DFT results

NiW3 (Fm-3m) was studied in PBE, where its formation energy equals 0.26 eV/atom.
Within PET-OMat-S (machine-learned potential), Cu2O (Pn-3m) is found to have a volume of 13.1 Å³/atom. Measurements on it find a volume of 12.97 Å³/atom (diffraction).
orthorhombic Hg2K (Imma) (+1.2% strain applied along the [100] axis) was studied in PBE, where its density of states within about 0.2 eV of the Fermi level equals 0.519 states/eV per atom, its energy relative to the unstrained cell equals 0.181 meV/atom and its uniaxial stress, positive in tension equals 0.133 GPa.
monoclinic GeSiO4 (P2_1) (-3% strain applied along the [100] axis) was studied in PBEsol, where its longest distance from O to its first shell of neighbours equals 1.754 Å and its mean transverse strain equals 0.093 %.